HSE06 predicts that cubic zinc(II) selenide has a theoretical lowest direct bandgap of 2.519 eV. In experiments on it, the band gap is 2.69 eV (bulk, UV-Vis absorption).
rSCAN gives zinc-blende beryllium sulphide (space group F-43m, cubic) (+0.75% [001] uniaxial strain) a theoretical lowest direct bandgap of 6.160 eV.
PBE gives InGaN2 (space group P-4m2) a theoretical lowest direct bandgap of 0.223 eV. In experiments on In0.5Ga0.5N (alloy, wurtzite, P63mc), the band gap is 1.75 eV (film, 295 K, optical absorption).
PBE+D3(BJ) predicts that ordered W0.5Mo0.5Se1.25Te0.75 (space group P3m1, trigonal) (+2.4% shear deformation between [11-20] and [1-100]) has a theoretical lowest direct bandgap of 1.023 eV.